DFT results

crystal; space group; case; theory; remark; result; experiment
SrBaCs2Sb2; Pmma; 2 + 2 superlattice; LDA; doubtful: it includes the strain energy of another functional's geometry; formation energy from the elements -0.9 eV atom⁻¹; -
Al2CuLiSe4; I-4; -; HSE; -; average volume per atom 22 A^3/atom; -
distrontium cuprate (Sr2CuO3); Immm; -; r2SCAN+rVV10; -; D(E) averaged from about 0.4 eV below to about 0.4 eV above EF 0.122 states/eV per atom; -
HfBi2; P4/nmm; -; rSCAN; doubtful: it includes the strain energy of another functional's geometry; formation energy from the elements -0.1 eV atom⁻¹; -
BiPd2Rh2La2SbAs2; P4mm; 1 + 1 superlattice; MACE-MPA-0 (machine-learned potential); -; "G_Hill 30.11 GPa; polycrystalline Young's modulus (Hill) 81.88 GPa; maximum phonon frequency at Γ (simulation cell) 208.3 1/cm; Poisson's ratio (Voigt–Reuss–Hill average) 0.360; polycrystalline longitudinal sound velocity 3.887 km s⁻¹; vt (polycrystal) 1.819 km s⁻¹"; -
GaKOTe; Pmm2; -; LAK; doubtful: it includes the strain energy of another functional's geometry; formation energy from the elements -1.2 eV atom⁻¹; -
HfCrN2; I41/amd; -; GAM; -; calculated bandgap energy 0.0 eV; -
Mo; Im-3m; -; PET-OMAD-S (machine-learned potential); -; average volume per atom 15 A^3/atom; volume = 15.58 Å³/atom (diffraction)
Zr2TeSe; Pmc21; 1 + 1 superlattice; PET-OMAD-S (machine-learned potential); -; θD from elastic constants 295.5 K; -
BiCdSrH; P4/nmm; -; GGA-PBEsol; -; "reciprocal of the direction-averaged inverse hole effective mass 0.157 m0; median optical transition energy E_med 2.670 eV"; -
GaAlHgNi3; Pmmm; 2 + 2 superlattice; r²SCAN; -; formation energy from the elements -0.3 eV atom⁻¹; -
InZr2Mg; P4/mmm; -; BLYP; doubtful: it includes the strain energy of another functional's geometry; formation energy from the elements -0.1 eV atom⁻¹; -
FeNi5; Cmmm; -; r²SCAN; -; total magnetic moment per atom 1.1 Bohr magnetons per atom; -
In4Sr3BaAs2P2; Cm; 2 + 2 superlattice; r²SCAN; -; "average P nearest-neighbor distance 2.469 Å; average As nearest-neighbor distance 2.539 Å"; -
Ca2LaGeN; P4/mmm; -; r²SCAN; -; "lattice parameter a 4.802 Å; cell length c 5.013 Å; calculated density 4.391 g/cm³; nearest-neighbor distance averaged over all atoms 2.621 Å; average distance between La and its 2 nearest neighbours 2.507 Å"; -
Au3K2CsAs2; R-3m; -; GGA-PBEsol; -; average volume per atom 28 A^3/atom; -
Co3NiSr4; Pmm2; -; GGA-PBEsol; -; formation energy from the elements 0.2 eV atom⁻¹; -
Zn4FeHf; F-43m; -; SevenNet-0 (machine-learned potential); -; average volume per atom 15 A^3/atom; -
Cu2AgBr4; P-42m; -; PET-MAD-S 1.6 (machine-learned potential); -; average volume per atom 27 A^3/atom; -
PtCoMoFe; P4/nmm; 1 + 1 superlattice; WC; doubtful: it includes the strain energy of another functional's geometry; formation energy from the elements -0.1 eV atom⁻¹; -
SrCaTi2O6; P4/mmm; 1 + 1 superlattice; SOGGA; -; calculated bandgap energy 1.8 eV; -
Pb2MgCaP4; P2221; 2 + 2 superlattice; PET-OMAD-S+D3(BJ) (machine-learned potential); -; average volume per atom 27 A^3/atom; -
GaAlPtNiZr8; P422; 1 + 1 superlattice; GGA-PBEsol; -; average volume per atom 19 A^3/atom; -
β-HgS; F-43m; -; Stillinger-Weber (force field); -; "polycrystalline longitudinal sound velocity 3.622 km s⁻¹; vt (polycrystal) 1.775 km s⁻¹; θD from elastic constants 202.6 K"; "HgS (cinnabar, P3121): longitudinal speed of sound = 2.4 km/s, transverse speed of sound = 1.27 km/s; HgS (phase not stated): Debye temperature = 152 K (calorimetric, extrapolated to 0 K)"